Calculated properties

Q: What does PBE+D3(BJ) give for Cu2WS4 [P-42m]?
A: The calculated direct band gap is 1.676 eV.

Task: estimate the DFT (r2SCAN) result for Na2HgI4 [I-4, #82].
Answer: calculated direct band gap 2.649 eV

Task: estimate the PBE+D3(BJ) result for In3GaSe4 [P3m1, #156].
Answer: calculated direct band gap 0.359 eV

Q: What does hybrid DFT (HSE06) give for BaSrHfTiO6 [F-43m, #216]?
A: The calculated direct band gap is 3.957 eV.

Task: estimate the HSE06@PBE result for sinoite (disilicon dinitride oxide) ((001) plane strained biaxially by +3%).
Answer: calculated direct band gap 6.074 eV

Task: estimate the HSEsol result for Ga6P4SbAs [Pm, #6].
Answer: calculated direct band gap 1.278 eV

Q: What does DFT-PBEsol give for ScInGaN3 [P3m1] (+2.25% uniaxial strain along [1-100], other dimensions held)?
A: The calculated direct band gap is 0.767 eV.

Q: What does HSEsol give for a sheet of PtSe2 (platinum diselenide)?
A: The calculated direct band gap is 2.223 eV.

Q: What does DFT-PBEsol give for Ga2AlSb3 [P3m1, #156]?
A: The calculated direct band gap is 0.235 eV.

Task: estimate the DFT (LDA) result for 6H-zinc sulphide [P63mc, #186] ((0001) plane strained biaxially by -1.6%).
Answer: calculated direct band gap 2.368 eV
In the lab, unstrained ZnS (6H, P63mc) shows a band gap of 3.84 eV.

Task: estimate the HSE06+D3(BJ) result for Mg2STe [P3m1, #156].
Answer: calculated direct band gap 2.459 eV

Q: What does DFT (r2SCAN) give for LuScSi2O7 [C2] (+1.2% biaxial strain in the (100) plane)?
A: The calculated direct band gap is 5.320 eV.

Q: What does PBE+D3(BJ) give for Ga5P3As2 [Cm]?
A: The calculated direct band gap is 1.327 eV.
Experimentally, GaP0.6As0.4 (alloy, F-43m) has a smallest direct gap of 2.16 eV (polycrystal, 1e+17 carriers per cm³, 300 K, electroreflectance).

Q: What does PBE+D3(BJ) give for CuGaSTe [I212121, #24] (ε_biax = -2.4% in the (010) plane, all other strains zero)?
A: The calculated direct band gap is 0.400 eV.

Q: What does HSE06@PBE give for CdCl2 [R-3m] (+2% biaxial strain in the (0001) plane, other dimensions held)?
A: The calculated direct band gap is 4.781 eV.
When unstrained CdCl2 (R-3m) is measured, the band gap is 6.4 eV (single crystal, near-normal-incidence reflectance).

Task: estimate the HSE06@PBE result for InAl5N6 [P3m1] (+5.4% shear strain between [1-100] and [11-20]).
Answer: calculated direct band gap 2.466 eV

Q: What does GW (G0W0@PBE) give for InGaAlP3 [Imm2, #44] ((001) plane strained biaxially by +3%)?
A: The calculated direct band gap is 1.945 eV.

Task: estimate the DFT-PBE result for BaMgTe2O7 [Ama2] (+3% uniaxial strain along [100], other dimensions held).
Answer: calculated direct band gap 1.831 eV

Task: estimate the hybrid DFT (HSE06) result for MoCrO6 [Amm2, #38] ((001) plane strained biaxially by +0.75%).
Answer: calculated direct band gap 3.364 eV

Task: estimate the GW (G0W0@PBE) result for GaAl2P3 [P3m1].
Answer: calculated direct band gap 3.057 eV

Q: What does revTPSS give for LaYLu2O6 [Pm, #6] (-2% [100] uniaxial strain)?
A: The calculated direct band gap is 3.588 eV.

Task: estimate the GW (G0W0@PBE) result for B1 magnesium sulfide (+5.4% [001]/[110] shear strain).
Answer: calculated direct band gap 4.688 eV

Task: estimate the HSE06@PBE result for ilmenite NaBiO3 [R-3] (+5.4% shear strain between [11-20] and [1-100]).
Answer: calculated direct band gap 2.615 eV

Task: estimate the DFT (LDA) result for Ge2Si3 [R-3m, #166] ((11-20) plane strained biaxially by +3%) (remark: doubtful: the gap is so narrow that the bands may be crossed or inverted).
Answer: calculated direct band gap 0.592 eV

Task: estimate the hybrid DFT (HSE06) result for Te2MoO9 [Cmmm, #65].
Answer: calculated direct band gap 2.437 eV

Task: estimate the PBEsol0 result for Sn5S7Se3 [P3m1, #156] (ordering with P3m1 symmetry, 30% of pairs unlike).
Answer: calculated direct band gap 2.490 eV

Q: What does DFT-PBEsol give for Ba2CaZr3O9 [Cmmm]?
A: The calculated direct band gap is 3.417 eV.

Q: What does rev-vdW-DF2 give for Sc2Ge2Te5 [P-3m1, #164] (under 2 GPa pressure)?
A: The calculated direct band gap is 0.650 eV.

Task: estimate the WC result for 4H-silicon carbide ((0001) plane strained biaxially by +1.5%).
Answer: calculated direct band gap 3.257 eV
In experiments on unstrained SiC (cubic, F-43m), the smallest direct gap is 6.0 eV (300 K).

Q: What does HSE06@PBE give for In6GaAlN8 [Pm, #6] (under 6 GPa pressure)?
A: The calculated direct band gap is 1.066 eV.

Task: estimate the rev-vdW-DF2 result for MnPS3 (manganese phosphorus trisulfide) [C2/m, #12].
Answer: calculated direct band gap 1.049 eV
Experimentally, MnPS3 (C2/m) has a band gap of 3.0 eV (monoclinic).

Q: What does hybrid DFT (HSE06) give for GaAlPSb [Pmm2, #25] (cell parameters taken from GaAlAsSb) (remark: doubtful: the step to a band edge, which was taken from another method's bands, may not hold here)?
A: The calculated direct band gap is 0.851 eV.